Simulation summary

compound & symmetry & system & functional & remark & result & experiment \\
\hline
KAg2SbCl6 & R3 & - & TASK & doubtful & harmonic mean of the directional hole effective masses 5.447 m0 & - \\
trigonal NaFeAlH$_6$ & P312 & (0001) biaxial strain, ε = +0.75% & PBEsol & - & average volume per atom 9 Å3/atom & - \\
rhombohedral ordered Cd$_{0.5}$Zn$_{0.5}$Te & R3m & -3% biaxial (0001) strain at constant perpendicular cell length & HSE06@PBE & - & calculated lowest direct bandgap 1.738 eV & - \\
orthorhombic Fe$_5$Cd & Cmmm & - & HISS & doubtful: the run may have ended in a false, metastable or unconverged electronic or spin state & net magnetic moment μ 2.6 μ_B/atom & - \\
3R-CuAlO$_2$ & - & - & rigid-ion Morse (force field) & - & average volume per atom 10 Å3/atom & volume = 10.04 Å³/atom (diffraction) \\
SnH3Br & Cmc21 & - & rVV10 & - & lowest q = 0 optical phonon frequency ν$_{opt}$ (minus sign if imaginary) 28.61 cm^-1 & - \\
trigonal ordered ZrS$_{0.2}$SeTe$_{0.8}$ & P3m1 & - & rev-vdW-DF2 & - & average volume per atom 27 Å3/atom & - \\
rhombohedral Pb$_3$Nb$_2$O$_8$ & R-3m & - & TASK & - & average electron effective mass 1.73 m0 & - \\
orthorhombic BaSrHfS$_4$ & Cmmm & (001) biaxial strain, ε = -0.5% & r²SCAN+SOC & doubtful & harmonic mean of the directional hole effective masses 0.878 m0 & - \\
orthorhombic ordered MoIn$_{0.5}$Ga$_{0.5}$O$_4$ & Imm2 & - & r2SCAN & - & d$_{max}$ from Mo to its first coordination shell 2.049 angstrom & - \\
trigonal NaHf$_2$N$_3$ & P-3m1 & - & BEEF-vdW & doubtful & harmonic mean of the directional hole effective masses 0.473 m0 & - \\
SrAl2P2 & P63/mmc & - & MACE-MPA-0 (machine-learned potential) & - & formation enthalpy -0.7 eV per atom & - \\